{"compound": "HfSnS2Se2", "space_group": "P3m1", "system": "at 4 GPa", "method": "PBE0@PBE", "calculated minimum direct energy gap [eV]": 2.723}
{"compound": "Sc3SbSeTe5", "space_group": "Cm", "method": "PBEsol", "remark": "doubtful", "electron band mass [mₑ]": 0.38}
{"compound": "Ta6GaAl", "space_group": "Pm-3", "method": "PET-OMat-S (machine-learned potential)", "G_Hill [GPa]": 43.89, "polycrystalline Young's modulus (Hill) [GPa]": 121.8, "elastic tensor component C11 [GPa]": 228.4, "elastic tensor component C12 [GPa]": 155.2, "elastic tensor component C44 [GPa]": 49.55}
{"compound": "CdHgSSe", "space_group": "P3m1", "system": "-3% biaxial strain in the (0001) plane, other dimensions held", "method": "Stillinger-Weber (force field)", "minimum optical phonon frequency ω_min at the Γ point (imaginary modes negative) [cm-1]": 65.63}
{"compound": "Mo2RuCo", "space_group": "P4/mmm", "method": "PBEsol", "remark": "without LO-TO splitting", "highest phonon wavenumber at q = 0 (without LO–TO splitting) [cm-1]": 254}
{"compound": "HfTiO2", "space_group": "P-6", "method": "SevenNet-l3i5 (machine-learned potential)", "formation energy from the elements [eV atom⁻¹]": -2.5}
{"compound": "Nb2Se2STe", "system": "atomically thin sheet, on the lattice of Mo2Se2STe", "method": "PW91", "remark": "doubtful", "work function Φ [eV]": 4.9}
{"compound": "LiLaBi2", "space_group": "P4/nmm", "system": "+1.5% uniaxial strain along [110], other dimensions held", "method": "r2SCAN", "remark": "doubtful", "electronic DOS in a window of about ±0.2 eV centered on the Fermi energy [states/eV per atom]": 0.232, "energy difference ΔE with respect to the unstrained lattice [meV atom⁻¹]": 2.258}
{"compound": "sulvanite-type Cu3NbS4", "system": "+1% uniaxial strain along [001]", "method": "PBEsol", "mass density [g/cc]": 4.228, "avg. NN distance rNN [Å]": 2.319, "minimum first-shell distance around S [Å]": 2.305, "distance from sulfur to the furthest atom in its first coordination sphere [Å]": 2.345, "average transverse strain [%]": -0.120}
{"compound": "In3AlN4", "space_group": "Cm", "method": "PBEsol", "remark": "without LO-TO splitting", "highest phonon wavenumber at q = 0 (without LO–TO splitting) [cm-1]": 630}
{"compound": "Ni4AgAuSn2", "space_group": "R3m", "method": "PET-OMat-S (machine-learned potential)", "formation energy from the elements [eV atom⁻¹]": 0.1}
{"compound": "SrPbO3", "space_group": "Pm-3m", "method": "AM05", "remark": "without LO-TO splitting", "highest phonon wavenumber at q = 0 (without LO–TO splitting) [cm-1]": 640}
{"compound": "FePd6In", "space_group": "P4/mmm", "method": "PET-OMat-S (machine-learned potential)", "remark": "without LO-TO splitting", "highest phonon wavenumber at q = 0 (without LO–TO splitting) [cm-1]": 206}
{"compound": "SrCaSn2O6", "space_group": "I-42m", "method": "mBJ", "electron band mass [mₑ]": 0.36}
{"compound": "zinc blende InN", "system": "+3% biaxial strain in the (111) plane", "method": "PET-MAD-S 1.6 (machine-learned potential)", "V/N [Å3/atom]": 16, "measured": "unstrained InN (P63mc): volume = 15.39 Å³/atom (diffraction)"}
{"compound": "CuAlSSe", "space_group": "R3m", "system": "-2.25% biaxial strain in the (11-20) plane", "method": "PET-MAD-S 1.6 (machine-learned potential)", "V/N [Å3/atom]": 19}